DFT results

| Compound | Space group | System | Method | Remark | Result | observed |
|---|---|---|---|---|---|---|
| L12-ordered Au3Cu | - | - | DFT-r2SCAN | - | E_form -0.03 eV atom⁻¹ | Au3Cu (phase not stated): formation enthalpy = -16.1 kJ/mol, or -0.0417 eV/atom (298 K) |
| LaAu3In4 | P4/mmm, #123 | Pt-for-Au substitution (5-fold site), 1/12 substitution | DFT-PBEsol | - | substitution energy -0.41 eV | - |
| (1 1 0) Ni3In4 surface | C2/m, #12 | slab thickness = 7.8 Å | HISS | doubtful | density of states within about 0.2 eV of the Fermi energy 0.436 states/eV per atom | - |
| LaPdGa2Si | C2, #5 | - | DFT-PBEsol | - | density of states within about 0.4 eV of the Fermi energy 0.280 states/eV per atom | - |
| CaCrF6 | R-3, #148 | - | DFT-HSE06 | doubtful | calculated largest energy gap near the Fermi level 3.221 eV | - |
| Cs4AlGa3H8 | Cm | - | DFT-r2SCAN | - | hole conductivity effective mass (directional harmonic mean) 0.264 mₑ; energy of mixing ΔE_mix (reference states: CsAlH2 and CsGaH2, both in space group Cmcm) -3.425 meV per atom | - |
| MgZn3Se3Te | Amm2, #38 | - | DFT-r2SCAN | - | unit-cell parameter a 4.134 Å; b lattice parameter 8.279 Å; lattice constant c 11.70 Å | - |
| Sc2MnRh5B2 | P4/mbm, #127 | - | DFT-r2SCAN | not the ground state | density of states within about 0.4 eV of the Fermi energy 0.361 states/eV per atom; spin polarisation in the vicinity of the Fermi level 25.90 %; max. atomic spin moment m_s 3.964 Bohr magnetons | - |
| Co2Ni8Zn | C2/m | (100) surface, 6.1 Å film | DFT-r2SCAN | - | density of states within about 0.2 eV of the Fermi energy 0.959 states/eV per atom; spin polarisation in the vicinity of the Fermi level -71.85 %; max. atomic spin moment m_s 2.195 Bohr magnetons | - |
| ZnTe | F-43m | Cd substituting for Zn, 3.7% Cd | DFT-HSE06 | - | calculated largest energy gap near the Fermi level 2.113 eV; calculated HOMO-LUMO gap 2.113 eV | undoped ZnTe (F-43m): band gap = 2.3 eV (300 K) |
| (11-20) Cd5SSeTe3 surface | R3m, #160 | slab thickness = 4.4 Å | DFT-PBEsol | - | ionization potential (IP) 5.56 eV | - |
| TiNb2Si6 | C222, #21 | - | optB86b-vdW | - | density of states within about 0.4 eV of the Fermi energy 0.290 states/eV per atom | - |
| HCrO2 | Cc, #9 | neutral Cr vacancy, 32-atom supercell | DFT-r2SCAN | doubtful: the moment doesn't fit the electron count, so bands are partly filled on this k-mesh | total magnetic moment per cell 1.833 Bohr magnetons; max. atomic spin moment m_s 2.407 Bohr magnetons | - |
| calcite-type lutetium borate | - | - | DFT-r2SCAN | - | volume per atom 11.3 A^3/atom | volume = 11.31 Å³/atom (diffraction) |
| Mo2TaNb3Al2C6 | Pm, #6 | - | PET-MAD-S 1.6 (machine-learned potential) | - | volume per atom 11.6 A^3/atom | - |
| L21 MnFe2Si | - | Re-for-Mn substitution, 1/8 substitution | DFT-PBEsol | - | substitution energy 1.09 eV | - |